First-principles data

formula & symmetry & system & functional & volume per atom [Å3/atom] & measured \\
\hline
CsAgCdS$_2$ & #13 & - & r2SCAN meta-GGA & 28.7 & - \\
Zr$_3$HfCN$_3$ & #123 & - & rVV10 & 12.5 & - \\
RuNi$_5$Cu$_4$ & #123 & - & DFT (PBEsol) & 11.1 & - \\
TiNb$_6$In & #38 & - & SevenNet-0 (machine-learned potential) & 18.7 & - \\
ZnPbTi4N2 & P-6m2 & - & rVV10 & 14.5 & - \\
ZnSiO$_3$ ilmenite & - & (10$\bar{1}$0) biaxial strain, ε = +1% & rigid-ion Morse (force field) & 9.2 & unstrained ZnSiO3 (C2/c): volume = 11.05 Å³/atom (diffraction) \\
La$_7$YO$_{12}$ & #6 & P = 3 GPa & r2SCAN meta-GGA & 15.1 & - \\
Ca$_2$TaO$_3$ & #71 & P = 4 GPa & mBEEF & 12.1 & - \\
K$_2$ZrTiO$_6$ & #8 & uniaxial strain ∥ [100]: +1.6% & r²SCAN+rVV10 & 13.3 & - \\
Pd$_2$AuIn & #123 & - & AM05 & 16.2 & - \\
Bi$_4$Ge$_3$O$_{12}$ & #139 & - & rev-vdW-DF2 & 12.1 & Bi4Ge3O12 (I-43d): volume = 15.22 Å³/atom (diffraction) \\
Cs$_2$NaLi$_2$Br$_5$ & #12 & - & r2SCAN meta-GGA & 32.5 & - \\
ReCoSi & P-62m & - & DFT (PBEsol) & 12.0 & - \\
InGaZnO4 & R3m & - & MACE-MPA-0 (machine-learned potential) & 12.2 & - \\
RhIrNi$_2$Al$_4$ & #25 & - & DFT (PBEsol) & 12.6 & - \\
CdI2-type HfTe$_2$ & - & - & r²SCAN+D3(BJ) & 30.7 & - \\
SiC2N4 & Pn-3m & +1.2% biaxial strain in the (111) plane & SevenNet-0 (machine-learned potential) & 20.3 & - \\
Sr$_3$Sc$_2$TiO$_9$ & #164 & - & MACE-MPA-0 (machine-learned potential) & 13.4 & - \\
In$_3$Ga$_2$PSb$_4$ & #44 & - & r2SCAN meta-GGA & 30.6 & - \\
V$_3$B$_4$ & #71 & uniaxial strain ∥ [001]: +3% & DFT (PBEsol) & 8.5 & unstrained V3B4 (Immm): volume = 8.62 Å³/atom (295 K, diffraction) \\
C$_{10}$H$_6$N$_2$O$_4$ & #2 & P = 1.5 GPa & r²SCAN+D3(BJ) & 9.0 & C10H6N2O4 (P-1) at ambient pressure: volume = 10.78 Å³/atom (diffraction) \\
Cu$_3$VO$_4$ & #121 & - & r2SCAN meta-GGA & 11.5 & - \\
Zn$_4$P$_6$N$_{12}$S & #217 & uniaxial strain ∥ [111]: -1.5% & r2SCAN meta-GGA & 11.8 & - \\
Cd2Zn3S3Se2 & R3m & - & Stillinger-Weber (force field) & 23.0 & - \\